crystal & space group & case & theory & remark & result & experimental value \\
\hline
MgAl2SiP4 & I-4, tetragonal & - & DFT-r2SCAN & - & volume 20.7 Å³/atom & - \\
Li3Be2I7 & C2, monoclinic & - & DFT-r2SCAN & - & change of the mean refractive index with pressure 56.84 10⁻³ per GPa; largest stress-optic coefficient 14.36 per TPa; largest acousto-optic figure of merit for longitudinal sound 60.52 10⁻¹⁵ s³/kg; largest Brillouin figure n⁷p²/ρv 521.2 10⁻⁹ m² s/kg & - \\
ScZn9Sb2 & P321 & - & r²SCAN+rVV10 & - & highest plasma frequency of any direction 5.00 eV; difference between the highest and the lowest plasma frequency 0.14 eV & - \\
TlCrO2 & R-3m, rhombohedral & - & r²SCAN+U+rVV10 & - & net magnetic moment 0.73 μB/atom & - \\
lithium telluride & P4/nmm, tetragonal & - & r²SCAN+rVV10 & - & volume 21.3 Å³/atom & Li2Te (Fm-3m): volume = 22.93 Å³/atom (diffraction) \\
LiRuGa2 & Fm-3m, cubic & - & anisotropic Eliashberg theory in PBEsol & - & superconducting temperature by anisotropic Eliashberg theory 3.2 K & - \\
AgSn2F5 & I4/mmm, tetragonal & - & r²SCAN+rVV10 & - & volume 15.8 Å³/atom & - \\
Rb2HgO2 & R-3m, rhombohedral & - & r²SCAN, of the electrons alone, at long wavelengths & - & refractive index 1.595; birefringence 0.224 & - \\
RbHClF & Ima2 & - & DFT-r2SCAN & without LO-TO splitting & highest zone-center phonon frequency 2574 cm-1 & - \\
CuScOS & P4/nmm & - & DFT-r2SCAN & without LO-TO splitting & highest zone-center phonon frequency 592 cm-1 & - \\
Nb3Au2 & I4/mmm, tetragonal & - & DFT-PBEsol & - & phonon-limited resistivity at 300 K 25.1 μΩ cm & - \\
Mg4In4Sn & I4/mmm, tetragonal & - & DFT-r2SCAN & - & net magnetic moment 0.00 μB/atom & - \\
K3NbWO7 & Cm, monoclinic & - & DFT-r2SCAN & - & volume 14.3 Å³/atom & - \\
Cu6P2S & I4/mmm, tetragonal & - & PBEsol, at 300 K with vibrations & - & volume at 300 K with vibrations by PBEsol 13.67 Å³ per atom & - \\
ZnPtTeO6 & P312, trigonal & - & HSE06 with spin-orbit coupling & - & spin splitting at the conduction edge in HSE06 0.000 meV; band gap with spin-orbit coupling in HSE06 3.23 eV; spin splitting at the valence edge in HSE06 7 meV; Rashba coefficient of the conduction edge in HSE06 0.01 eV Å; excess of the least direct gap over the band gap with spin-orbit coupling in HSE06 0.45 eV; valley splitting of the valence edge in HSE06 7 meV & - \\
SmRuGe & Pnma, orthorhombic & - & PBEsol, harmonic & - & top of the phonon spectrum by PBEsol 236 cm⁻¹; most imaginary phonon (negative, or 0 if there is none) by PBEsol 0 cm⁻¹; lowest optical phonon at Γ (negative if imaginary) by PBEsol 93 cm⁻¹; mean frequency of Ge's vibrations by PBEsol 178 cm⁻¹; root-mean-square displacement of Ge along one axis at 298 K by PBEsol 0.075 Å; root-mean-square displacement of Ge along one axis at 0 K by PBEsol 0.0389 Å & - \\
KLaCdAs2 & Cmc21, orthorhombic & - & r²SCAN+rVV10 & - & density 5.14 g/cm³; energy above competing phases 128 meV/atom; cohesive energy 3.46 eV/atom & - \\
Ti2Nb12Cu & I4/mmm & - & DFT-r2SCAN & - & density 8.09 g/cm³; energy above competing phases 16 meV/atom; cohesive energy 6.01 eV/atom; states at Fermi level 1.32 per eV per atom & - \\
ScBr3Cl6 & R-3, rhombohedral & - & r²SCAN+rVV10 & - & formation energy -1.00 eV/atom & - \\
BaO4H2 & Pccn, orthorhombic & - & DFT-r2SCAN & - & volume 12.0 Å³/atom & - \\
BaLaSi4 & I-4m2, tetragonal & - & DFT (LDA) & - & net magnetic moment 0.00 μB/atom & - \\
ZnSb2Br2 & R-3m, rhombohedral & - & rev-vdW-DF2 & - & density 5.14 g/cm³; energy above competing phases 108 meV/atom & - \\
BaPb3Se4 & I4/mmm, tetragonal & - & DFT-HSE06 & - & calculated band gap 1.28 eV & - \\
Ba2PdH6 & I4/mmm, tetragonal & - & DFT-r2SCAN & - & net magnetic moment 0.00 μB/atom & - \\
LiAgAl2 & P4/mmm & - & DFT-r2SCAN & - & formation energy -0.12 eV/atom & - \\
AgIn2S3Br & Imm2, orthorhombic & temperature: 300 & DFT-r2SCAN & - & share of the heat-carrying phonons' scattering that is by four-phonon collisions at 300 K by the Boltzmann equation in r2SCAN 15 %; free path beyond which half of the heat is carried at 300 K by the Boltzmann equation in r2SCAN 32.5 nm & - \\
BiSCl & Pmmn & - & HSE06+D3 & - & volume 26.6 Å³/atom & BiSCl (Pnma): volume = 25.79 Å³/atom (diffraction) \\
Ca2SF2 & P-3m1, trigonal & temperature: 300 & self-consistent phonons (a learned potential corrected by r²SCAN, on DFT's structure as the potential relaxed it when warm) & - & lowest static frequency in the superlattice at 300 K by SCPH in a potential corrected to r2SCAN 51 cm⁻¹; static frequency of the softest mode that doubles the cell at 300 K by SCPH in a potential corrected to r2SCAN 90 cm⁻¹; static frequency of the lowest optical mode at Γ at 300 K by SCPH in a potential corrected to r2SCAN 152 cm⁻¹; anharmonicity σ at 300 K by SCPH in a potential corrected to r2SCAN 0.27; volume at 300 K by SCPH in a potential corrected to r2SCAN 17.57 Å³ per atom; vibrational free energy at 300 K by SCPH in a potential corrected to r2SCAN 7.0 meV per atom & - \\
ThMn2SiAs4 & I-42m, tetragonal & - & DFT-r2SCAN & - & formation energy -0.59 eV/atom & - \\
Y2SnSi2 & P4/mbm, tetragonal & - & DFT-r2SCAN & - & calculated band gap 0.00 eV & - \\
Ti2MoB2 & P4/mbm, tetragonal & - & DFT-PBEsol & - & logarithmic mean energy of the phonons that couple 34.6 meV; London penetration depth without defects 45 nm; coherence length without defects 2474 nm; product of λ and the phonons' mean square energy 572 meV² & - \\
KPtSi & P4/nmm, tetragonal & - & DFT-r2SCAN & - & density 5.97 g/cm³; energy above competing phases 96 meV/atom; cohesive energy 4.23 eV/atom; states at Fermi level 0.30 per eV per atom & - \\